Simulation summary

| formula | space group | case | experiment | theory | remark | total magnetic moment per atom [μ_B/atom] |
|---|---|---|---|---|---|---|
| PdCo<sub>2</sub> | P-3m1, #164 | (11-20) slab, 6.6 Å thick film | - | PBE | - | 1.36 |
| NiCu | P-6m2 | (11-20) surface, 8.6 Å film | - | optB86b-vdW | - | 0.13 |
| CoTi | P4/mmm, #123 | - | - | RPBE | - | 0.44 |
| SnFe<sub>3</sub> | P6<sub>3</sub>/mmc, #194 | - | net moment 1.7 μB/atom (at 2 K, by SQUID magnetometry, on a single crystal) | r²SCAN | - | 1.90 |
| Heusler SnNi<sub>2</sub>V | - | - | - | SCAN | - | 0.54 |
| NiLa<sub>2</sub>S<sub>4</sub> | I4/mmm, #139 | - | - | PW91 | - | 0.12 |
| Ga<sub>2</sub>FeWGe<sub>2</sub> | P-4m2, #115 | - | - | LDA | - | 0.34 |
| bcc Cr | - | (001) slab, 12.7 Å thick film | - | vdW-DF2 | doubtful | 0.42 |
| NiFe<sub>3</sub> | Cmmm, #65 | (010) slab, 7.8 Å thick film | - | optB86b-vdW | - | 2.10 |
| FeNi | - | (101) slab, parent-cubic {111} orientation, with a thickness of about 10 Å | - | PBEsol | - | 1.64 |
| Al<sub>4</sub>Ni<sub>3</sub>Co | Im-3m, #229 | - | - | PBEsol | - | 0.10 |
| CdMnCl4 | C2/m | sheet, 1 layer | - | LDA | - | 0.83 |
| VTiO<sub>4</sub> | P-42<sub>1</sub>m, #113 | - | - | PBE | - | 0.17 |
| InBiMnTe<sub>4</sub> | R3m, #160 | two-dimensional (2D) nanosheet, 1-layer slab | - | PBE+D3(BJ) | - | 0.71 |
| SnVSe<sub>3</sub>S | - | two-dimensional (2D) nanosheet | - | PBEsol | - | 0.08 |
| AlMnGe | - | (001) slab, roughly 12 Å in thickness, outermost Al sites occupied by In | - | PBE | - | 0.55 |
| Ni<sub>2</sub>Fe<sub>5</sub> | C2/m, #12 | - | - | PBE | - | 1.93 |
| VFe3N | P4/mmm | - | - | revPBE | doubtful | 0.78 |
| Co3Pd4 | C2/m | (100) surface, 5.2 Å film | - | LDA | - | 1.04 |
| MnTiSb2 | P-3m1 | - | - | LDA | - | 0.85 |
| Co<sub>3</sub>Mo | Pm-3m, #221 | - | - | r²SCAN | - | 0.28 |
| L12 AlNi<sub>3</sub> | - | (111) slab, 8.1 Å thick film | - | PBEsol | - | 0.19 |
| Co<sub>2</sub>SrAs<sub>2</sub> | I4/mmm, #139 | (101) slab, 3.7 Å thick film | - | r²SCAN | - | 0.54 |
| PdCo | Pmmm, #47 | (110) slab, 4.2 Å thick film | - | optB88-vdW | - | 1.06 |
| ZnNi | - | (110) slab, roughly 8 Å in thickness, outermost Zn sites occupied by Fe | - | PBEsol | - | 0.97 |
| FeMgF<sub>4</sub> | Cmmm, #65 | - | - | PBE | - | 0.67 |
| Co2Si | Pnma | (100) surface, 4.8 Å film | - | PBEsol | - | 0.63 |
| TiVMo2S8 | P-1 | - | - | LDA | - | 0.00 |
| PdNi4 | R-3m | (10-11) surface, 4.4 Å film | - | PBEsol | - | 0.67 |
| CoFeB<sub>2</sub> | Pmc2<sub>1</sub>, #26 | (010) slab, 11.7 Å thick film | - | PBEsol | - | 0.36 |
| Li2VAlO4 | Pmmn | (100) surface, 10.1 Å film | - | HSE06 | - | 0.25 |
| GaFe | Pm-3m, #221 | (110) slab, 6.1 Å thick film | - | PBEsol | - | 0.93 |